First-principles data

* ZnSnP2 in P-4m2, at 8 GPa: HSE06 computed energy band gap 1.59 eV; vs experiment: ZnSnP2 (chalcopyrite, I-42d) at ambient pressure: band gap = 1.66 eV (at Γ)
* monoclinic CdZn3S3Te in Cm, no. 8, +3% strain applied along the [100] axis: GGA-PBEsol (remark: doubtful: the gap is so narrow that the bands may be crossed or inverted) computed energy band gap 0.11 eV
* rhombohedral InGa5ScP7 in R3m, no. 160: r²SCAN computed energy band gap 1.21 eV
* CsLiOsO4 in I-4: DD-RSH-CAM computed energy band gap 4.69 eV
* MgZn4S3Te2 in Imm2, on the lattice of CdZn4S3Te2: DD-r2SCANH computed energy band gap 2.34 eV
* tetragonal Nb3Au2 in I4/mmm, no. 139, +3% strain applied along the [100] axis: OFR2 computed energy band gap 0.00 eV
* CdZn3S4 in R3m, at 1.5 GPa: r2SCAN+D3(BJ)-ATM computed energy band gap 2.14 eV; vs experiment: Cd0.25Zn0.75S (alloy, P63mc): band gap = 3.2 eV (film, optical absorption)
* orthorhombic TaHfV2N4 in Pmm2, no. 25: HSE06 computed energy band gap 0.00 eV